Task: estimate the r2SCAN+D3(BJ) result for an isolated sheet of VSnS4 in C2/m (layer number N = 1).
Answer: net spin moment 0.2 μB/atom

Q: What does HSE06+D3(BJ) give for a neutral S vacancy (site 1 of 2) in TeS in P212121 (32-atom cell, S-rich) (remark: doubtful: it includes the strain energy of another functional's geometry)?
A: The E_form is 0.7 eV.

Q: What does rVV10 give for an isolated sheet of FeTa2S6 in C2/m (layer number N = 1)?
A: The energy of cleavage is 0.4 J/m².

Q: What does SG4 give for a (110) slab of BeCd2O3 in Cmc21 (10.0-Å-thick slab) (remark: doubtful: it includes the strain energy of another functional's geometry)?
A: The surface energy per unit area is 1.7 J/m².

Task: estimate the r2SCAN+SOC result for a Sb substitutional on Si (Sb_Si) in W2Mo4C5Si in P3m1 (1/4 substitution).
Answer: DOS near EF (about ±0.4 eV) 0.349 states/eV per atom

Q: What does r2SCAN give for a (110) slab of Zr5NO2 (thickness ≈ 10 Å, indices referred to the ordered cell, C substituted for the outermost O)?
A: The DOS near EF (about ±0.2 eV) is 0.521 states/eV per atom.

Q: What does r2SCAN give for Ti4CdCu in Pmmn?
A: The DOS near EF (about ±0.4 eV) is 0.734 states/eV per atom.

Task: estimate the r2SCAN result for a Co substitutional on Ir (Co_Ir) in D019 WIr3 in P63/mmc (1/18 substitution).
Answer: lattice parameter a 5.488 angstrom, cell length c 4.384 angstrom, mean dopant-site bond length (CN = 12) 2.699 angstrom and volume change per atom -1.007 %

Q: What does r2SCAN give for a (010) slab of Al5NAs4 in Cm (5.8-Å-thick slab)?
A: The conduction band minimum below the vacuum level is 4.7 eV.

Q: What does PBEsol give for Sc4MoAl3 in I4/mmm?
A: The elastic modulus C44 is 79.72 GPa and the Voigt-Reuss-Hill Poisson ratio ν_VRH is 0.259.

Q: What does PBEsol give for a (10-10) slab of YNiSn in P-62m (12.5-Å-thick slab)?
A: The WF is 3.3 eV.

Task: estimate the r2SCAN result for a Co substitutional on Ta (Co_Ta) in A15 Ta3Au in Pm-3n (1/24 substitution).
Answer: DOS near EF (about ±0.4 eV) 0.995 states/eV per atom

Task: estimate the OFR2 result for Nb2CuAl3 in P63/mmc.
Answer: DOS near EF (about ±0.4 eV) 0.344 states/eV per atom

Q: What does optB86b-vdW give for a Na substitutional on Sr (Na_Sr) in distrontium stannate in P42/ncm (1/8 substitution)?
A: The computed largest energy gap near the Fermi level is 2.902 eV and the computed energy gap between occupied and unoccupied states is 0.000 eV.
When undoped Sr2SnO4 (Cmce) is measured, the optical gap is 4.6 eV (roughly, at an unstated temperature, by optical absorption).

Task: estimate the HSE06 result for the (100) surface of Sr4PbSe5 in I4/m (19.6 Å film).
Answer: computed band-gap energy 2.5 eV

Q: What does PBEsol give for rutile-type ruthenium oxide?
A: The DOS near EF (about ±0.4 eV) is 0.690 states/eV per atom.

Q: What does r2SCAN give for CrPS4 in C2/m (remark: doubtful: it includes the strain energy of another functional's geometry)?
A: The ΔEf is -0.6 eV atom⁻¹.

Q: What does HSE06 give for the (10-10) surface of Cd3SSe2 in P63mc (3.7 Å film)?
A: The computed lowest direct bandgap is 2.641 eV.

Task: estimate the r2SCAN result for a Ge substitutional on Bi (Ge_Bi) in PbBiO2Cl in P21/m (1/8 substitution).
Answer: substitutional energy 0.9 eV

Task: estimate the LDA result for RbGeO6I in P312 (remark: doubtful: the result may have an error that comes from the set-up or the analysis).
Answer: computed largest energy gap near the Fermi level 2.989 eV

Task: estimate the PET-OMat-S (machine-learned potential) result for BaCa5As6 in Amm2.
Answer: ΔEf -1.0 eV atom⁻¹

Q: What does PET-OMat-S (machine-learned potential) give for Rh3NiAl6 in P3m1?
A: The cell volume per atom is 15 Å³/atom.

Task: estimate the PBEsol result for a Zn substitutional on Cr (Zn_Cr) in Rb2NaCrCl6 in Fm-3m (1/4 substitution).
Answer: total spin moment ms of the cell 8 μB and largest single-site spin moment (m_max) 2.575 μB

Task: estimate the HSE06 result for an isolated sheet of TiSnPtSe6 in P312 (thickness of 2 layers).
Answer: ionization potential (IP) 6.1 eV

Q: What does HSEsol give for a (100) slab of Ti2Pt2In (thickness ≈ 7 Å, indices referred to the ordered cell, Au substituted for the outermost Pt)?
A: The WF is 4.6 eV.

Task: estimate the HISS result for the (010) surface of NiAu5In4 in C2/m (8.0 Å film).
Answer: WF 4.4 eV

Task: estimate the LDA result for the (001) surface of Hf2Sb in I4/mmm (14.2 Å film).
Answer: WF 4.3 eV

Task: estimate the r2SCAN+D3(BJ) result for an isolated sheet of SrBiSe2F in P4/nmm (layer number N = 1).
Answer: hole effective mass (harmonic mean over directions) 0.101 m0

Q: What does PBEsol give for a neutral Sn vacancy defect (Vac_Sn) (site 2 of 3) in Sn5Ge11 in P-4m2 (calculated in a cell of 32 atoms) (remark: doubtful)?
A: The total spin moment ms of the cell is 0.354 μB and the largest single-site spin moment (m_max) is 0.044 μB.

Task: estimate the mBEEF result for the (10-10) surface of Rh7Pt2 in P-31m (8.1 Å film) (remark: doubtful: it includes the strain energy of another functional's geometry).
Answer: surface energy per unit area 2.3 J/m²

Q: What does HSE06 give for HfZrTi2N4 in P4/mmm?
A: The DOS near EF (about ±0.4 eV) is 0.353 states/eV per atom.

Q: What does r2SCAN give for the (100) surface of LaSc2Al2 in P4/mbm (8.5 Å film)?
A: The WF is 4.0 eV.